Computed values

Sc4RuCo in #97, at 4 GPa
functional: SevenNet-l3i5 (machine-learned potential)
atomic volume: 18.9 Å³ per atom

Ga7N5P2 in #119, +2% uniaxial strain along [001]
functional: GFN1-xTB (tight binding)
atomic volume: 15.7 Å³ per atom

nitronium nitrate (N2O5), at 0.5 GPa
functional: rev-vdW-DF2
atomic volume: 11.4 Å³ per atom
experiment: N2O5 (P63/mmc) at ambient pressure: volume 11.89 Å³/atom (diffraction)

BaCdO2 in P4/nmm
functional: PBEsol+D3(BJ)
atomic volume: 17.0 Å³ per atom
experiment: BaCdO2 (Pnma): volume 16.86 Å³/atom (diffraction)

Nb2Os3Sn2 in #160, -3% uniaxial strain along [0001]
functional: DFT (r2SCAN)
atomic volume: 17.6 Å³ per atom

CsAgF3 in #140
functional: SevenNet-0 (machine-learned potential)
atomic volume: 19.0 Å³ per atom
experiment: volume 17.94 Å³/atom (diffraction)

Y2ScGaN4 in Fmmm
functional: MACE-MPA-0 (machine-learned potential)
atomic volume: 12.8 Å³ per atom

CuCrTe2 in #166, at 4 GPa
functional: hybrid DFT (HSE06)
atomic volume: 25.7 Å³ per atom